Calculated properties

Formula & Space group & System & Theory & Remark & Result & expt. \\
\hline
PtCo2Ni2Si10 & R3m & - & MACE-MPA-0 (machine-learned potential) & - & G_H 47.99 GPa; Young's modulus (Voigt–Reuss–Hill average) 131.7 GPa; elastic tensor component C11 239.4 GPa; elastic tensor component C12 133.4 GPa; elastic tensor component C13 134.4 GPa; elastic tensor component C33 267.1 GPa & - \\
strontium copper oxide (SrCu2O2) & I4_1/amd & (110) biaxial strain, ε = +0.5% & HSE06 hybrid DFT & - & calculated E_g 3.23 eV & unstrained SrCu2O2 (I41/amd): band gap = 3.3 eV (298 K) \\
intermetallic UCoSn5 & P4/mmm & - & DFT-LDA & - & E_f -0.06 eV per atom & - \\
In7NP6 & I-4m2 & - & r2SCAN meta-GGA & - & E_f -0.27 eV per atom & - \\
Cu2Ag2EuLaGe4 & C222 & - & r2SCAN meta-GGA & - & lowest ω_opt(Γ) (< 0 if imaginary) 56.98 cm^-1 & - \\
Be3Hg2Se3Te2 & Cm & - & HSE06 hybrid DFT & - & E_f -0.48 eV per atom & - \\
FrRb2VTe4 & I-42m & - & LAK & - & direction-averaged hole mass m_h (harmonic mean) 0.859 m_0 & - \\
intermetallic AuZn2Pd & P4/mmm & - & PET-MAD-S 1.6 (machine-learned potential) & doubtful: it relaxed to a cell whose proportions differ from the given one's by over 8% & cell volume per atom 14.8 A^3/atom & - \\
C12H16Cl4N2O6Pt & P-1 & at p = 2 GPa & HSE06+D3(BJ) & - & calculated E_g 2.70 eV & - \\
Sc2InSbO6 & R3 & - & TASK & - & direction-averaged hole mass m_h (harmonic mean) 3.255 m_0 & - \\
MgIn2SnO6 & P-6m2 & - & DFT (PBEsol) & - & cell volume per atom 12.7 A^3/atom & - \\
fcc elemental tantalum & - & - & PET-OMat-S (machine-learned potential) & - & cell volume per atom 18.9 A^3/atom & Ta (P-421m): volume = 18.41 Å³/atom (diffraction) \\